Formula & Space group & Theory & Remark & Result & measured \\
\hline
sodium azide & C2/m, #12 & HSE06 & - & computed minimum vertical gap between the valence and conduction bands 5.80 eV; computed energy gap including spin-orbit interaction 5.35 eV & - \\
FeVCl6 & C2/c & HSE06 & - & computed minimum vertical gap between the valence and conduction bands 2.48 eV & - \\
FrSeF6 & R-3m & HSE06 & - & computed minimum vertical gap between the valence and conduction bands 1.91 eV; computed energy gap including spin-orbit interaction 1.77 eV & - \\
Zn$_{2}$VO$_{4}$(OH) & Pnma, #62 & HSE06 & - & computed minimum vertical gap between the valence and conduction bands 4.36 eV; computed energy gap including spin-orbit interaction 4.36 eV & - \\
FrNiFeF$_{6}$ & Imma, #74 & HSE06 & - & computed minimum vertical gap between the valence and conduction bands 3.52 eV; computed energy gap including spin-orbit interaction 3.38 eV & - \\
FeCr$_{2}$O$_{8}$(NO$_{2}$) & C2/m, #12 & HSE06 & - & computed minimum vertical gap between the valence and conduction bands 3.13 eV & - \\
KLuNiO3 & Cmcm & HSE06 & - & computed minimum vertical gap between the valence and conduction bands 3.44 eV & - \\
Ca(ClO$_{4}$)$_{2}$·4H$_{2}$O & P$\bar{1}$, #2 & HSE06 & - & computed minimum vertical gap between the valence and conduction bands 7.72 eV; computed energy gap including spin-orbit interaction 7.69 eV & - \\
LaTiSbO$_{6}$ & P312, #149 & HSE06 & - & computed minimum vertical gap between the valence and conduction bands 4.84 eV; computed energy gap including spin-orbit interaction 4.68 eV; computed direct band gap with SOC 4.82 eV & - \\
CaIrBr6 & C2/m & HSE06 & - & computed minimum vertical gap between the valence and conduction bands 1.14 eV & - \\
NaLi$_{2}$NpBr$_{6}$ & R3, #146 & HSE06 & - & computed minimum vertical gap between the valence and conduction bands 3.83 eV & - \\
In(TeO3)F & P21/c & HSE06 & - & computed minimum vertical gap between the valence and conduction bands 4.97 eV; computed energy gap including spin-orbit interaction 4.83 eV; computed direct band gap with SOC 4.95 eV & - \\
spinel MnFe2O4 & Fd-3m & GW (G₀W₀@HSE06) & - & computed minimum vertical gap between the valence and conduction bands 2.36 eV; computed energy gap including spin-orbit interaction 2.37 eV; VBM splitting between the two spin channels 1.06 eV; CBM splitting between the two spin channels 2.07 eV; renormalisation factor Z at the valence-band maximum 0.75; quasiparticle renormalization factor Z at the CBM 0.72 & MnFe2O4 (Fd-3m): band gap = 1.5 eV (nanostructure, 6 nm, diffuse reflectance) \\
CuTcO$_{4}$Br & P$\bar{1}$, #2 & HSE06 & - & computed minimum vertical gap between the valence and conduction bands 2.02 eV & - \\
MgMnO$_{2}$ & P2$_{1}$/m, #11 & HSE06 & - & computed minimum vertical gap between the valence and conduction bands 3.76 eV & - \\
Th(NO3)2(OH)2·2H2O & C2/c & HSE06 & - & computed minimum vertical gap between the valence and conduction bands 5.57 eV; computed energy gap including spin-orbit interaction 5.52 eV; computed direct band gap with SOC 5.56 eV & - \\
PbGa2NpCl8 & P2/m & HSE06 & - & computed minimum vertical gap between the valence and conduction bands 2.02 eV & - \\
Sr$_{2}$CeInS$_{5}$ & Cmc2$_{1}$, #36 & r²SCAN+rVV10 & - & computed minimum vertical gap between the valence and conduction bands 0.42 eV & - \\
Li$_{2}$DyTmSe$_{4}$ & P2/m, #10 & HSE06 & 4f levels left out & computed minimum vertical gap between the valence and conduction bands 2.41 eV & - \\
KTmS$_{2}$ & R$\bar{3}$m, #166 & HSE06 & 4f levels left out & computed minimum vertical gap between the valence and conduction bands 4.18 eV & - \\
FeSiF6 & P-1 & HSE06 & - & computed minimum vertical gap between the valence and conduction bands 4.35 eV & - \\
NaLaNb$_{2}$O$_{7}$ & I$\bar{4}$m2, #119 & HSE06 & - & computed minimum vertical gap between the valence and conduction bands 3.33 eV; computed energy gap including spin-orbit interaction 3.07 eV & - \\
SrLaAgTe$_{3}$ & Pnma, #62 & r²SCAN+rVV10 & - & computed minimum vertical gap between the valence and conduction bands 1.35 eV; computed energy gap including spin-orbit interaction 1.15 eV & - \\
lithium titanyl arsenate & Pnma, #62 & HSE06 & - & computed minimum vertical gap between the valence and conduction bands 5.36 eV; computed energy gap including spin-orbit interaction 5.20 eV & - \\